Compound  Symmetry  System  Theory  Remark  Result  experiment
Mg<sub>2</sub>STe  R3m, rhombohedral  neutral vacancy on the Mg sublattice (next to 1 S and 3 Te), 64-site supercell  r2SCAN50  -  computed ε(lowest unoccupied) − ε(highest occupied) 2.974 eV; net spin magnetic moment per cell 2 μ_B; largest local magnetic moment (spin contribution) 0.453 μ_B  -
In3As2Sb  Cmc21  Pb substituting for In (site 3 of 3), 8.33% Pb  HSE06  -  computed ε(lowest unoccupied) − ε(highest occupied) 0.000 eV  -
Cd4Hg3Te7  P1  -  rVV10  -  computed ε(lowest unoccupied) − ε(highest occupied) 0.000 eV  -
stannite Cu<sub>2</sub>ZnSiTe<sub>4</sub>  -  Cu-site Fe, 1-in-8 replacement  TM  -  computed ε(lowest unoccupied) − ε(highest occupied) 0.149 eV  -
monoclinic wolframite-type cupric tungstate  -  -  CAM-B3LYP  not the ground state  computed ε(lowest unoccupied) − ε(highest occupied) 6.080 eV; largest local magnetic moment (spin contribution) 0.795 μ_B  CuWO4 (triclinic cuproscheelite, P-1): ordered moment = 0.67 μB (for Cu)
Sn<sub>4</sub>SeTe<sub>3</sub>  P2/c, monoclinic  neutral Te on the Se site, 32-site supercell  HSE06  doubtful: the cells may differ in a second way, such as a distortion that only some of them made, so their differences needn't come from the stated change  computed ε(lowest unoccupied) − ε(highest occupied) 0.104 eV  -
wolframite-type magnesium wolframate  -  W-site Zr, 1-in-4 replacement  DSH  -  computed ε(lowest unoccupied) − ε(highest occupied) 3.694 eV; net spin magnetic moment per cell 2 μ_B; largest local magnetic moment (spin contribution) 0.751 μ_B  -
triclinic InGaAl4Sb6  P1  neutral V_Sb (site 5 of 6), supercell of 24 atoms  HSE06  -  computed ε(lowest unoccupied) − ε(highest occupied) 0.000 eV  -
Na<sub>2</sub>YScSe<sub>4</sub>  P2/m, monoclinic  neutral vacancy on the Sc sublattice, 32-site supercell  DD-RSH-CAM  -  computed ε(lowest unoccupied) − ε(highest occupied) 0.000 eV; largest local magnetic moment (spin contribution) 0.361 μ_B  -
strontium monoaluminate (SrAl<sub>2</sub>O<sub>4</sub>)  P6<sub>3</sub>, hexagonal  O-site P (site 2 of 4), 1-in-24 replacement  RS-DDH  -  computed ε(lowest unoccupied) − ε(highest occupied) 3.938 eV; net spin magnetic moment per cell 1 μ_B; largest local magnetic moment (spin contribution) 0.341 μ_B  -
geikielite (magnesium titanium trioxide)  -  Mg-site Ru, 1-in-8 replacement  HSE06  -  computed ε(lowest unoccupied) − ε(highest occupied) 2.576 eV  -
BaCe<sub>2</sub>ZnS<sub>5</sub>  I4/mcm, tetragonal  -  B3LYP  -  computed ε(lowest unoccupied) − ε(highest occupied) 1.990 eV; largest local magnetic moment (spin contribution) 0.978 μ_B  -